crystal, symmetry, system, functional, remark, result, measured
normal spinel dilithium tetrachlorozincate, -, -, PBE+D3, -, E_f -1.7 eV/atom, -
(110) PtPdSrAs₂ surface, #129, film thickness 6.6 Å, PBEsol, -, nearest-neighbor distance averaged over all atoms 2.604 Å; slab thickness d between the centres of the outermost atoms 4.803 Å; closest atom–atom distance 2.429 Å, -
(0001) CrSr₃N₃ surface, #176, film thickness 13.1 Å, PBEsol, doubtful, vacuum work function 2.6 eV, -
ScGaAlN3, Imm2, "(010) surface, 6.6 Å film", PBE, -, nearest-neighbor distance averaged over all atoms 2.088 Å; slab thickness d between the centres of the outermost atoms 4.448 Å; closest atom–atom distance 2.042 Å, -
(100) orthorhombic Ni₃Sb surface, -, film thickness 4.3 Å, vdW-DF2, doubtful, mean density of states in a window of roughly ±0.2 eV centred on EF 1.099 states/eV per atom, -
rock-salt sodium iodide, -, "neutral iodine vacancy defect (VI), sodium-rich, 32 atoms/cell", PBEsol, -, defect formation energy 0.8 eV, -
AlCu, R-3m, "(11-20) surface, 5.5 Å film", LDA, doubtful, mean density of states in a window of roughly ±0.2 eV centred on EF 0.415 states/eV per atom, -
ZnMg₂O₃, #10, "indium replacing zinc (InZn), dopant: In, 12.5%", LDA, -, "a 5.170 Å; length of lattice vector b 2.987 Å; unit cell dimension c 7.315 Å; doped-site bond distance d_avg, averaged over the 6 nearest neighbours 2.175 Å; relative change in volume per atom 2.819 %", -
(010) PtRu₅ surface, #59, film thickness 12.9 Å, PBEsol, -, surface energy σ 3.3 J/m^2, -
trimanganese silicide, #225, "neutral antisite silicon on the manganese sublattice (SiMn) (next to 8 Mn), manganese-rich, 32 atoms/cell", LAK, doubtful: it includes the strain energy of another functional's geometry, defect formation energy -0.8 eV, -
germania, #141, -, PET-OMat-S (machine-learned potential), -, volume per atom 11 Å³/atom, GeO2 (P42/mnm): volume = 9.22 Å³/atom (diffraction)
(010) W₂VSi₆ surface, #12, film thickness 9.0 Å, PBE, doubtful: it includes the strain energy of another functional's geometry, surface energy σ 2.2 J/m^2, -
Ta₂LuYO₈, #5, "neutral tantalum self-interstitial (Taᵢ), supercell of 24 atoms", r2SCAN, -, net spin magnetic moment per cell 1 μ_B; highest spin magnetic moment among all atomic sites 0.320 μ_B, -
VMgAsO₆, #8, -, PET-OMat-S (machine-learned potential), doubtful: the cell and its end members may not have kept one structure, "energy of mixing ΔE_mix (reference states: MgV₂O₆ and MgAs₂O₆, both in space group C2/m) -12.54 meV atom⁻¹", -
CrNbN₂, #156, -, r2SCAN, -, net magnetization 0.4 μB per atom, -
(010) ZnMg₃O₄ surface, #12, film thickness 6.0 Å, PBE+D3(BJ), -, electron affinity χ 3.4 eV, -